Simulation summary

crystal, symmetry, system, theory, remark, calculated band gap by G0W0 [eV], observed
Be2GeO4, R-3, -, G0W0 from r2SCAN, -, 7.58, -
InSSe, "P21/c, #14", -, G0W0 from r2SCAN, -, 1.66, -
calcium niobium oxide CaNb2O4, "Pbcm, #57", -, G0W0 from r2SCAN, -, 2.09, -
sodium thallium fluoride Na5TlF8, "Immm, #71", -, G0W0 from r2SCAN, -, 7.82, -
LiBC, P63/mmc, -, G0W0 from r2SCAN, -, 1.71, -
indium hafnium bromide In2HfBr6, "R-3, #148", -, G0W0 from r2SCAN, -, 4.41, -
LaGaO3, Pm-3m, -, G0W0 from r2SCAN, -, 5.04, LaGaO3 (Pnma): band gap 4.4 eV
AlCdSbTe, "R3m, #160", -, G0W0 from r2SCAN, -, 2.02, -
gallium arsenide GaAs, -, -, G0W0 from r2SCAN, -, 1.55, "band gap 1.4 eV (cubic, 298 K)"
ordered Mg0.5Hg0.5Se, "I-42d, #122", -, G0W0 from r2SCAN, -, 2.01, -
IrF3, R-3c, atoms: as cut, G0W0 from r2SCAN, -, 3.51, -
lanthanum zirconium tantalum oxide LaZrTa3O11, "C2, #5", -, G0W0 from r2SCAN, -, 5.40, -
scheelite-type NaO4Tc, -, "atoms: as cut, against: water", G0W0 from r2SCAN, -, 5.31, -
1T-HfS2, -, -, G0W0 from r2SCAN, -, 2.13, band gap 1.96 eV (n-type)
LaO4P, "P6222, #180", -, G0W0 from r2SCAN, -, 8.57, LaO4P (P21/c): band gap 8.7 eV
La2OSe2, "P21/c, #14", -, G0W0 from r2SCAN, -, 3.60, -
Ba2CdGe2O7, "P-421m, #113", -, G0W0 from r2SCAN, -, 5.47, -
calcium niobium oxide Ca2Nb2O7, "Fd-3m, #227", -, G0W0 from r2SCAN, -, 3.61, Ca2Nb2O7 (phase not stated): band gap 4.3 eV (powder)
CaSn4Te5, R-3m, against: InP, G0W0 from r2SCAN, -, 0.71, -
Ga4HgSb4Te, "R3m, #160", -, G0W0 from r2SCAN, -, 0.46, -
ordered Mg0.25Cd0.25Zn0.5Se, "I-4, #82", -, G0W0 from r2SCAN, -, 2.90, -
Ag2CdS4Si, "Pmn21, #31", atoms: as cut, G0W0 from r2SCAN, -, 2.37, "band gap 2.56 eV (powder, diffuse reflectance)"
scandium bromide Sc2Br3, "C2/m, #12", -, G0W0 from r2SCAN, -, 1.37, -
olivine-type CaGeMgO4, -, -, G0W0 from r2SCAN, -, 6.78, -
yttrium aluminum sulfide Y3AlS6, "Cmc21, #36", -, G0W0 from r2SCAN, -, 3.71, -
scheelite-type KO4Tc, -, -, G0W0 from r2SCAN, -, 6.22, -
brownmillerite Al2Ca2O5, -, -, G0W0 from r2SCAN, -, 6.43, -
Cd5OS4, "I-4, #82", -, G0W0 from r2SCAN, -, 1.88, -
Cl6NbO4Pr3, "P63/m, #176", -, G0W0 from r2SCAN, 4f levels left out, 5.61, -
Mg2P2Se6, R-3, -, G0W0 from r2SCAN, -, 3.61, -
zinc vanadium oxide Zn3V2O8, "Cmce, #64", -, G0W0 from r2SCAN, -, 4.71, "band gap 2.96 eV (powder, UV-vis absorption edge with integrating sphere)"
ordered Hg0.5Cd0.5Se0.5S0.5, "R3m, #160", -, G0W0 from r2SCAN, -, 0.61, -